Calculated properties

C17Fe5NiO16 (P-1); HSE06+D3; volume 14.9 Å³/atom [expt.: volume 15.32 Å³/atom (296 K, diffraction)]
Mn3Co2IrSi6 (C2/m); AM05; theoretical band gap 0.00 eV
Ir4HgGa3 (P4/mmm); r²SCAN; formation energy -0.15 eV/atom
ZrTaSe2Te2 (P-3m1), P = 0.5 GPa; r2SCAN+rVV10+SOC; theoretical band gap 0.00 eV
BaCo2Si (P63/mmc); PET-OMat-S (machine-learned potential); volume 20.5 Å³/atom
C3H5N9 (P-1), +2% biaxial strain in the (001) plane; rVV10; theoretical smallest direct gap 3.201 eV
IrPt4Ag3 (P3m1), +1% isotropic strain within the (0001) plane; PBEsol; density of states within about 0.2 eV of the Fermi level 1.277 states/eV per atom; spin polarisation near the Fermi level 0.91 %; energy relative to the unstrained cell 3.539 meV/atom; mean in-plane stress, positive in tension 3.499 GPa
MnNi6Hg (P-6m2); PBEsol; volume 11.8 Å³/atom
WRe3P6Sb2 (Cm); HSE06; theoretical band gap 0.00 eV
triclinic silver dimolybdate, -2% isotropic strain within the (100) plane; GW (G₀W₀@r2SCAN); theoretical band gap 3.64 eV [expt.: unstrained Ag2Mo2O7 (P-1): band gap 2.63 eV (diffuse reflectance)]
KCu4S3 (P4/mmm); HSE03; theoretical band gap 0.00 eV [expt.: band gap 0 eV (metallic, no gap)]
Sn3C2 (I-4m2); SevenNet-0 (machine-learned potential); formation energy 0.99 eV/atom